{"compound": "rock-salt ScN", "space_group": "Fm-3m", "system": "-1.2% uniaxial strain along [110]", "lab value": "unstrained ScN (Fm-3m): volume 11.39 Å³/atom (diffraction)", "method": "DFT (PBEsol)", "V/N [Å3/atom]": 11.0}
{"compound": "TiVC", "space_group": "P3m1", "method": "DFT (PBE)", "formation enthalpy [eV/atom]": -0.55}
{"compound": "CuPt-ordered In2AsSb", "space_group": "R3m", "system": "biaxial ε∥ = +0.8%, (11-20) plane", "method": "DFT (PBEsol)", "strain energy [meV atom⁻¹]": 1.108, "average in-plane stress (tensile positive) [GPa]": 0.715}
{"compound": "ScGe2SbTe5", "space_group": "P3m1", "system": "-3% biaxial strain in the (0001) plane", "method": "rev-vdW-DF2", "V/N [Å3/atom]": 28.1}